First-principles data

Within rev-vdW-DF2, Hf$_{2}$NbS$_{3}$Te$_{3}$ (space group P3m1, #156) (-2% equibiaxial strain in (0001)) (remark: doubtful) is found to have an E$_{strain}$ of 7.948 meV per atom.
Within hybrid DFT (HSE06), La$_{2}$Se$_{2}$HF (space group P$\bar{6}$m2, #187) is found to have a m$_{e}$* of 0.35 m₀.
FeCo$_{6}$Ni$_{2}$ (space group Immm, #71) was studied in MACE-MPA-0 (machine-learned potential), where its bulk modulus K equals 191 GPa.
Within BLYP, CoNi3Se4 (space group P-43m) is found to have a net magnetic moment μ of 0.2 μ_B/atom.
YCuC (space group P4$_{2}$/mmc, #131) was studied in PET-OMat-S (machine-learned potential), where its second-order elastic constant C$_{44}$ equals 40.48 GPa, its Poisson's ratio (Hill) equals 0.293, its longitudinal sound velocity v$_{l}$ (polycrystalline) equals 5.827 km/s, its transverse sound velocity v$_{t}$ of the polycrystalline aggregate equals 3.154 km/s and its Debye temperature derived from elastic moduli equals 416.5 K.
MgPdBN (space group P4/nmm) was studied in DFT-PBEsol, where its calculated E$_{gap}$ equals 0.0 eV.
bcc Ar (space group Im-3m) was studied in GW (G0W0@PBEsol), where its calculated minimum direct energy gap equals 13.41 eV. Measurements on Ar (Fm-3m) find a band gap of 14.2 eV (exciton series limit in absorption and reflection).
Na$_{2}$BeGeP$_{2}$ (space group P3m1, #156) was studied in AK13, where its mean clamped-ion dielectric constant equals 6.288, its strong-absorption onset (α = 10 μm⁻¹) equals 3.057 eV, its reflectance at 589 nm equals 22.08 %, its 589 nm refractive index equals 2.773, its 589 nm extinction coefficient equals 0.000 and its 193 nm refractive index equals 1.806.
Within DFT-PBEsol, AuNi$_{4}$Cu$_{4}$In$_{3}$ (space group P3m1, #156) (at 3 GPa) is found to have a density of states within about 0.4 eV of the Fermi energy of 0.483 states/eV per atom.
Within CHGNet 0.3.0 (machine-learned potential), MgScTi$_{4}$Co$_{6}$ (space group I4/mmm, #139) (at 5 GPa) is found to have a mean atomic volume of 13 Å³ per atom.
C12H16NiO2S8 (space group P-1) (at 4 GPa) was studied in DFT (LDA), where its m$_{e}$* equals 1.33 m₀.
Na$_{3}$MnO$_{4}$ (space group I$\bar{4}$2m, #121) was studied in DFT (r2SCAN), where its m$_{e}$* equals 2.48 m₀.